PBE+D3(BJ) gives GaAlAs2 (P3m1) a calculated min. direct gap of 0.778 eV.

r²SCAN predicts that MgHgH3F (Amm2) has a calculated min. direct gap of 1.010 eV.

PBE0@PBE gives sphalerite (zinc sulfide) (+1% biaxial strain in the (111) plane) a calculated min. direct gap of 3.933 eV. In experiments on unstrained ZnS (sphalerite, F-43m), the band gap is 3.6 eV (at Γ).

AM05 gives BaGeZr2O6 (Pmm2) a calculated min. direct gap of 3.360 eV.

HSE gives GaB2N2P (P3m1) (on the lattice of AlB2N2P) a calculated min. direct gap of 2.309 eV.

B3LYP predicts that 2H-WSe2 (P63/mmc) (-2.4% uniaxial strain along [0001]) has a calculated min. direct gap of 2.522 eV. Measurements on unstrained WSe2 (2H, P63/mmc) find a smallest direct gap of 1.73 eV.

GGA-PBEsol gives theta-alumina a calculated min. direct gap of 4.619 eV. Experiment gives Al2O3 (R-3c) a band gap of 8.8 eV.

r2SCAN+rVV10 predicts that GeZn2O3 (Cm) (on the lattice of CdZn2O3) has a calculated min. direct gap of 1.426 eV.